Calculated properties

| compound | space group | case | theory | remark | result | experimental value |
|---|---|---|---|---|---|---|
| zinc tin oxide (ZnSnO₃) | #12 | (001) face, 7.6 Å film | WC | - | valence band maximum below the vacuum level 7.6 eV | - |
| WRe | - | (010) film, about 9 Å thick ({110} on the underlying cubic axes), with Ru for the outermost Re | DFT (PBEsol) | - | work function Φ 5.2 eV | - |
| dhcp Al | P63/mmc | neutral Al vacancy (site 2 of 2), 48-atom cell | DFT (LDA) | doubtful | average DOS within approximately ±0.4 eV of the Fermi level 0.426 states/eV per atom | - |
| NaInS2 | R-3m | - | DFT (PBEsol) | - | a-axis length 3.800 angstrom; lattice constant c 19.89 angstrom | a = 3.803, c = 19.89 Å (powder, X-ray diffraction) |
| Mg₂Hg₂SeS₃ | #42 | Br_S defect (site 1 of 2), 1 in 12 | DFT (r2SCAN) | - | ΔE_sub 0.5 eV | - |
| graphite (C) | #194 | 2D slab, 3 layers | DFT (LDA) | - | cleavage energy E_cl 0.2 J m-2 | - |
| HfSSe | #8 | 2D slab, 1 layer | PBE+D3(BJ) | - | electron affinity χ 5.0 eV | - |
| yttrium aluminum oxide (YAlO₃) | #167 | (112̄0) face, 8.0 Å film | DFT (LDA) | - | valence band maximum below the vacuum level 6.7 eV | - |
| ordered W₀.₅Mo₀.₅O₂ | #187 | - | PBE+D3(BJ) | - | B_0 107 GPa | - |
| hexagonal ReB₂ | - | Se_B defect, 1 in 16 | DFT (r2SCAN) | - | a-axis length 2.959 angstrom; lattice constant c 7.543 angstrom; average bond length at the dopant site (3 nearest neighbors) 2.094 angstrom; lattice volume change on a per-atom basis 5.042 % | - |
| Cs₄H₄Se₃SO₁₆ | #1 | - | DFT (PBE) | - | E_form -1.1 eV/atom | - |
| TaNbN2 | P-6m2 | - | PET-OMAD-S (machine-learned potential) | - | G_H 180.7 GPa; aggregate Young's modulus Y (VRH) 452.7 GPa; C11 527.8 GPa; C12 201.6 GPa; C13 187.2 GPa; C33 538.8 GPa | - |
| tin magnesium zinc oxide (Sn₆MgZnO₈) | #1 | - | DFT (r2SCAN) | - | E_form -1.5 eV/atom | - |
| B₃N₂As(100) | #44 | 4.3 Å film | DFT (PBE) | - | theoretical band gap 0.2 eV | - |
| diamond cubic Si | #227 | Siᵢ× defect, 32-atom cell, from the pure elements | SCC-DFTB (tight binding) | - | defect formation energy 6.7 eV | - |
| Ga₂Al₃AsSb₄ | #8 | V_Al× defect (site 1 of 3), 30-atom cell, from the pure elements | DFT (PBEsol) | doubtful | defect formation energy 2.1 eV | - |
| hafnium zirconium titanium sulfide (HfZr₂TiS₈) | - | 2D slab | SevenNet-0 (machine-learned potential) | - | E_form -1.5 eV/atom | - |
| Au-Cu compound Au₂Cu | #164 | (0001) face, 19.8 Å film | LDA (VWN) | doubtful: the k-mesh, or the interpolation on it, may be too coarse | average DOS within approximately ±0.2 eV of the Fermi level 0.292 states/eV per atom | - |
| TaNbAsP(100) | #44 | 8.4 Å film | DFT (PBEsol) | - | average nearest-neighbour interatomic distance 2.481 angstrom; distance between the top and bottom atomic planes of the slab 6.989 angstrom; closest atom–atom distance 2.349 angstrom | - |
| Cs₂MnH₃F₃ | #42 | - | DFT (PBEsol) | doubtful | largest single-site spin moment (m_max) 2.127 μ_B | - |
| TiTaGe₂Si₂ | #5 | - | DFT (PBEsol) | - | volume per atom 15 A^3/atom | - |
| platinum vanadium silicide (PtVSi) | #194 | (101̄0) face, 7.3 Å film | DFT (PBEsol) | - | specific surface energy 1.8 J m-2 | - |
| Ta-Mo compound TaMo₅ | #65 | Pb_Mo defect (next to 4 Mo and 4 Ta), 20% Pb | DFT (r2SCAN) | - | a-axis length 4.566 angstrom; lattice constant c 3.354 angstrom; average bond length at the dopant site (8 nearest neighbors) 2.866 angstrom; lattice volume change on a per-atom basis 7.247 % | - |
| ordered Ga₀.₅Al₀.₅N | #21 | Ga_Al× defect, under -1.5% of biaxial strain in the (110) plane ({100} on the underlying cubic axes), 32-atom cell, from the pure elements | DFT (PBE) | doubtful: it includes the strain energy of another functional's geometry | defect formation energy 2.1 eV | - |
| WMoSeTe₃ | #156 | V_Se× defect, 24-atom cell | PBE0 | doubtful: the run may have ended in a false, metastable or unconverged electronic or spin state | theoretical energy gap between occupied and unoccupied states 0.000 eV; total magnetization of the cell 0.500 μ_B; largest single-site spin moment (m_max) 0.195 μ_B | - |
| cadmium chloride (CdCl₂) | #115 | 2D slab, 1 layer | PET-MAD-S 1.6 (machine-learned potential) | doubtful: it includes the strain energy of another functional's geometry | E_form -1.3 eV/atom | - |
| AlNO4 | I-4 | (100) surface, 9.2 Å film | r2SCAN+rVV10 | - | electron affinity χ 4.6 eV | - |
| TaMo2ReS8 | Imm2 | Sb substituting for S (site 4 of 4), 6.25% Sb | PBE+D3(BJ) | - | a-axis length 3.173 angstrom; b-axis length 24.58 angstrom; lattice constant c 5.494 angstrom; average bond length at the dopant site (3 nearest neighbors) 2.768 angstrom; lattice volume change on a per-atom basis 2.133 % | - |
| Al₂In₂PAs₃ | #25 | - | DFT (PBEsol) | - | energy of mixing ΔE_mix (reference states: In₄PAs₃ and Al₄PAs₃, both in space group Pmm2) 10.42 meV/atom | - |
| monoclinic HfO2 | P21/c | (001) surface, 13.1 Å film | MACE-MPA-0 (machine-learned potential) | - | specific surface energy 1.2 J m-2 | - |
| NbWO4 | P-6m2 | - | BLYP | doubtful | average DOS within approximately ±0.4 eV of the Fermi level 0.328 states/eV per atom | - |
| Si₃GeSn₂ | #44 | - | DFT (PBEsol) | - | G_H 42.01 GPa; aggregate Young's modulus Y (VRH) 104.3 GPa; Poisson's ratio from the Hill-averaged bulk and shear moduli 0.241; estimated Vickers hardness (empirical correlation) 6.344 GPa; longitudinal wave velocity of the polycrystalline aggregate 5.298 km/s; speed of sound (shear waves, polycrystal) 3.095 km/s | - |